Within r2SCAN+rVV10, a free-standing θ-Al2O3(001) slab (C2/m) with 6 cation layers (indexed on a 11.8 × 2.9 × 5.6 Å cell, 2×1 cell, with 2 × (O replaced by NH) on each face per 34 Å² cell) (remark: not checked against measurements) is found to have an avg. bond length of surface N (CN = 4) of 1.92 Å, an average Bader charge of 4-fold coordinated surface N of -2.38 e, a mean bond distance from surface NH2 to its 2 neighbouring cations of 1.95 Å, an average Bader charge on surface NH2 groups coordinated to 2 metal atoms of -0.79 e, an avg. bond length of surface O (CN = 2) of 1.74 Å and an average Bader charge of 2-fold coordinated surface O of -1.64 e. Within a collision-limit estimate on CCSD(T)//PBE0-D3(BJ), the gas-phase reaction SnMe3(NHiPr) → SnMe3 + NHiPr (remark: not checked against measurements) is found to have a log10 of the upper limit to the high-pressure-limit rate constant (s⁻¹) at 200 °C of -13.9, a log10 of the upper limit to the high-pressure-limit rate constant (s⁻¹) at 300 °C of -8.0 and a log10 of the upper limit to the high-pressure-limit rate constant (s⁻¹) at 400 °C of -3.8. N2H4 on clean Cu(111) (not dissociated, surface concentration 1.14E14 cm-2) was studied in r2SCAN+rVV10 (remark: this method missed its lab check), where its adsorption energy E_ads (negative = exothermic) equals -0.99 eV. the Σ9 (111)/(-1-15)[1-10] asymmetric tilt grain boundary in rock-salt TaC was studied in r2SCAN + Landauer transport (remark: this method missed its lab check on pure metals' clean boundaries; may not be converged), where its specific resistance (resistance × area) equals 2.62 fΩ m², its average reflection probability R for electrons incident from the (111) grain equals 75.3 %, its average reflection probability R for electrons incident from the (-1-15) grain equals 72.3 % and its Landauer conductance per unit area equals 0.2820 ×10¹⁵ S/m². Within HSE06, interstitial H near the interface of Si3N4 on the polar faces of Al0.25Ga0.75N (1.7 Å into the amorphous Si3N4 from interface 1, the metal face, (0001), of Al0.25Ga0.75N against Si3N4, bonded to 1 N at charge +1, bonded to 1 Ga at charge -1) (remark: one site in one model; the defect moves or rebonds away from this site; the H stays a proton, with its electrons on the stack's own atoms; this method missed its lab check) is found to have an effective correlation energy U_eff at charge state 0 of -0.82 eV. Within transition-state theory on HSE06-D3(BJ)//r2SCAN+rVV10, the reaction [C5H7O2]* + HfI4 → I* + [C5H7O2]HfI3* at a full inhibitor layer of acetylacetone (enol) (bound by Hacac + OH* → C5H7O2* + H2O; 3.3 per nm²), less one molecule per cell, on OH-terminated amorphous HfO2 (6.7 OH nm⁻²) (in-plane cell area 1.19 nm², pressure of the gas 10 Pa) (remark: not checked against measurements; from a constrained structure, not a true saddle; one patch of a glass that a learned potential made; the constraint may raise the top; with estimated vibrations) is found to have a log k (base 10, k in s⁻¹) for the surface reaction from the adsorbed state at 250 °C of -10.5. Within B3LYP-D4/C-PCM, the aqueous cleavage of the Si-O bond of Si(C2H5)(OH)2-OSiH3 (a cluster model of a low-k film or a silane's monolayer) by HF (1 M etchant, 3 more waters treated explicitly, associative channel) (remark: this method missed its lab check) is found to have an increase in Gibbs energy at 25 °C across the pair of points setting the barrier in ωB97M-V of 76.9 kJ/mol. Within HISS, V_Si near the SiO2/Si(001) interface, model 3 (4.8 Å into the Si from interface 2, Si coordination 4) (remark: one site in one model; one charge is only metastable; a nearby site is lower; a lower state of another sort isn't counted; not converged with the cell's size; the same calculation in HSE06 missed its lab check) is found to have an E(+2/+1) − EV, with EV of Si of -0.14 eV. An O atom (bonded to 2 In, 1 Ga and 1 Zn; to 1 In, 1 Ga and 1 Zn without the defect; 2.74 Å from the defect) at an O vacancy (charge 0; the missing O was bonded to 2 In, 1 Ga and 1 Zn; nearest metals In at 1.4 Å, Ga at 1.7 Å, Zn at 2.5 Å, In at 2.5 Å and In at 3.7 Å) in amorphous indium gallium zinc oxide with an atomic ratio of In:Ga:Zn = 3:1:1 was studied in HSE06 on r2SCAN geometries (remark: such values missed their lab check; a learned potential made the glass; the sign means little, as η is near 1), where its ¹⁷O quadrupole coupling C_Q (eQV_zz/h) equals 4.02 MHz. Within DD-PBE0 on HSE06 geometries, the vacancy–vacancy complex (V_O–V_Sn) in rutile tin dioxide (P42/mnm, tetragonal) (charge -1, spin 1/2, about C1 symmetry, nucleus: Sn with 6 O at 1.93 to 2.13 Å, 2.09 Å from the atom with the most spin) (remark: the isotropic part lacks core polarization) is found to have an isotropic ¹¹⁹Sn hyperfine coupling constant A_iso of 159 MHz and an anisotropic ¹¹⁹Sn hyperfine coupling constant b (A∥ = a + 2b) of 6.16 MHz. RbHg2 (Imma) (r2SCAN structure, axes a < b < c) was studied in r2SCAN, where its Sharvin conductance per unit area through the (111) plane equals 0.351 ×10¹⁵ S/m². TlLi3 (Fm-3m, cubic) was studied in r2SCAN, where its lattice parameter along the a axis equals 6.643 Å. Measurements on TlLi3 (Fm-3m) find a = 6.671 Å (diffraction). Within r2SCAN ΔSCF on HSE06 geometries, a Ga atom (bonded to 3 N at 1.98 to 2.11 Å and 1 Ga at 2.68 Å; 1.8 Å from the defect's centre; 5.9 Å into the Al0.25Ga0.75N from the interface at the Ga face (0001) of Al0.25Ga0.75N) at an N vacancy (charge -1; 6.1 Å into the Al0.25Ga0.75N from the interface at the N face (000-1) of Al0.25Ga0.75N) in a stack of (0001) Al0.25Ga0.75N capped with Al2O3 (remark: atoms' shifts narrowly missed their lab check; one small model of the interface; the glass has partly ordered) is found to have an EB(Ga 2p) − ⟨EB⟩(Ga 2p inside defect-free Al0.25Ga0.75N) of -0.86 eV. The band of the symmetric N-H stretch of weakly hydrogen-bonded NH2 bonded to Si (7 modes per cell) at the reacting site before the step N-H* + MoF6 → N-MoF5* + HF on NH2/NH-terminated β-Si3N4(0001) (6.0 NH2 nm⁻², 6.0 NH nm⁻²) (slab model with a cell area of 1.5 nm²) was studied in PBEsol (remark: not checked against measurements), where its per-cell infrared absorption intensity for light polarized normal to the surface equals 15 km/mol. a substrate-free GeO2 film (tetragonal rutile, P42/mnm) with (101) orientation and 6 layers of cations (clean film held at -2% biaxial lattice strain) was studied in r2SCAN+rVV10 (remark: not checked against measurements), where its layer-averaged bond length for cation layer 1 (layer 1 outermost, both faces averaged) equals 1.850 Å, its layer-averaged bond length for cation layer 2 (layer 1 outermost, both faces averaged) equals 1.873 Å and its layer-averaged bond length for cation layer 3 (layer 1 outermost, both faces averaged) equals 1.874 Å. Within LAK, N on O's site in a stack of monoclinic HfO2(001) between TaC(001) electrodes (9.1 Å from the electrode's outer plane at interface 1, in the monoclinic HfO2, at a site bonded to 3 Hf, 7.5×10¹³ per cm²) (remark: one site in one model) is found to have a charge state adopted at the electrode's Fermi energy of -1 e, an electron transfer to the electrode from the defect (QTAIM/Bader), number of electrons of -0.38 and a net Bader charge of the N atom of -1.73 e. Within LAK ΔSCF on r2SCAN geometries, the O atom (of those within 4 Å) whose 1s level changes most at an O vacancy (charge +2) in non-crystalline In-Zn oxide of metal composition In:Zn = 1:2 (remark: not checked against measurements; a learned potential made the glass; some sites aren't minima in HSE06; some sites include a lasting rearrangement of the glass) is found to have a 1σ of the O 1s CLS (N = 8 sites) of 0.16 eV. The reaction Ge2H6(g) → Ge2H5* + H* (dissociative adsorption) at the two atoms of one dimer (bare Ge and bare Ge) on 2×1-reconstructed clean Si(001) (2.36 nm² simulation cell) was studied in r2SCAN+rVV10, where its Ge-Ge bond length of the newly formed bond in the product equals 2.42 Å and its H–Ge distance for the bond formed in the reaction, in the product equals 1.54 Å. Within HSE06, a C vacancy near the interface of SiO2 on 4H-SiC(11-20) (at a depth of 2.2 Å in the 4H-SiC from interface 2, site bound to 4 Si) (remark: one site in one model; the defect moves or rebonds away from this site) is found to have a total spin moment in charge state +1 of 1 Bohr magnetons, a closest Si–Si distance across the vacancy at charge +1 of 3.10 Å and a max. Hirshfeld spin per atom (C, q = +1) of 0.59 Bohr magnetons. Within r2SCAN+rVV10//rev-vdW-DF2, AlPt2 (Pnma, orthorhombic) is found to have a ΔHf(298 K), harmonic approximation of -0.886 eV atom⁻¹. the dissociation of adsorbed CuCl into adsorbed Cu and Cl on Al-terminated θ-CuAl2(001) was studied in r2SCAN+rVV10//rev-vdW-DF2 (remark: this method puts whole depositions too far uphill; the surface itself rearranges), where its reaction energy with each species adsorbed separately equals -0.06 eV. gaseous W(OMe)4 (name: tetramethoxotungsten) was studied in PBE0-D3(BJ)//ωB97X-D3(BJ) (remark: not checked against measurements), where its VIE equals 6.61 eV, its adiabatic ionization potential equals 5.90 eV, its adiabatic electron affinity (AEA) equals 0.26 eV and its E(neutral) − E(anion) at the anion's equilibrium geometry equals 1.08 eV. SiH4 adsorbed on bare Pt(111) (coverage 0.94 per nm², reacted: split into SiH (on Pt) and 3 × H (on Pt), 3 Si-H bonds opened) was studied in vdW-DF2 (remark: the same calculation in r2SCAN+rVV10 missed its lab check), where its energy change on reactive adsorption of the gas-phase molecule (negative if exothermic) equals -1.84 eV. H at the Σ7 (321)[-111] symmetric tilt grain boundary in fcc Rh (one solute atom per 0.81 nm²) was studied in r2SCAN (remark: this method missed its lab check), where its solute trapping energy at the most stable trap site relative to an interstitial site in bulk Rh, negative if trapped equals -0.27 eV. gaseous YCl (name: yttrium monochloride) was studied in B2GP-PLYP-D3(BJ)//ωB97X-D3(BJ) (remark: not checked against measurements), where its VIE equals 6.55 eV, its adiabatic ionization potential equals 6.52 eV, its vertical electron affinity equals 0.35 eV, its adiabatic electron affinity (AEA) equals 0.48 eV and its E(neutral) − E(anion) at the anion's equilibrium geometry equals 0.58 eV. an O vacancy in amorphous In-Ga oxide (In:Ga = 1:1) (180-atom sample no. 5, Fermi level at the conduction band minimum, against ½O2) was studied in HSE06 (remark: a learned potential made the glass; not checked against measurements), where its E_form,min + E_mig (long-range), charge +2 equals 3.02 eV. Within RPBE//rev-vdW-DF2, SiBrI2* → SiBrI* + I* on the Si-terminated tetragonal MoSi2(112) surface (remark: the surface itself rearranges) is found to have a reaction barrier measured from the adsorbed reactant of 0.33 eV. Within ωB97M-V/SMD//B3LYP-D4, the aqueous cleavage of the In-P bond of In(OH)2(H2O)-PH2 (a cluster model of InP) by water (helped by NH3) (3 further explicit waters, etchant at 1 mol/L, hydrolysis) (remark: this method missed its lab check; the change with temperature is unreliable; the metal has fewer neighbors than in many solids, so may react far more easily than its film; the metal may hold too few waters; ωB97M-V's barriers on metals are below measured ones) is found to have a Gibbs free energy barrier at 80 °C (largest rise from the reactants or any preceding minimum, including off-path minima) of 107.1 kJ/mol and a log10 of the Eyring rate constant per bond (s⁻¹) at 80 °C and 1 M etchant of -3.0. gaseous POCl3⁺ (doublet, cation of: phosphoryl chloride) was studied in ωB97X-D3(BJ), where its d(P–O) equals 1.573 Å, its shortest P–Cl bond length (central atom to ligand) equals 1.927 Å, its longest P(center)–Cl(ligand) distance equals 1.935 Å, its smallest ∠(Cl–P–Cl) equals 110 deg, its largest angle subtended at P by two Cl atoms equals 113 deg and its smallest ∠(Cl–P–O) equals 99 deg. Within r2SCAN+rVV10, one He atom in a-TiO2 (at the bottleneck of one simulation cell, within a ring of 5 Ti and 5 O, centered 1.73 Å from the nearest atom of the unperturbed glass, shortest contact He···O 2.04 Å) (remark: a learned potential made the glass) is found to have a length of the diffusive jump over the energy barrier of 3.8 Å, a max. net displacement of a matrix atom in the diffusion jump of 0.2 Å, a barrier height of that single hop above the higher of its two minima, at coarser numerical settings of 0.64 eV and a migration energy Em for that individual jump from its deeper side, computed with coarser settings of 0.71 eV. Cu adatom on bare TiN(111), Ti-terminated was studied in rev-vdW-DF2 (remark: the same calculation in r2SCAN+rVV10 missed its lab check on barriers; the program warned about an electronic state), where its lowest hopping diffusion barrier equals 0.118 eV. tetragonal P42/nmc ZrO2 with Ce substituting 6.25% of the cations (coherent with the (111) plane of the polar phase at +2% biaxial strain, in its own most stable orientation, one SQS supercell (Zr30Ce2O64)) was studied in r2SCAN+rVV10 (remark: the tetragonal cell is distorted, and is tetragonal only on average), where its effective coordination of Ce atoms equals 7.4, its mean bond length of cerium atoms equals 2.303 Å, its effective coordination of Zr atoms equals 6.3, its mean bond length of zirconium atoms equals 2.143 Å, its effective coordination of O atoms equals 3.2 and its mean bond length of oxygen atoms equals 2.152 Å.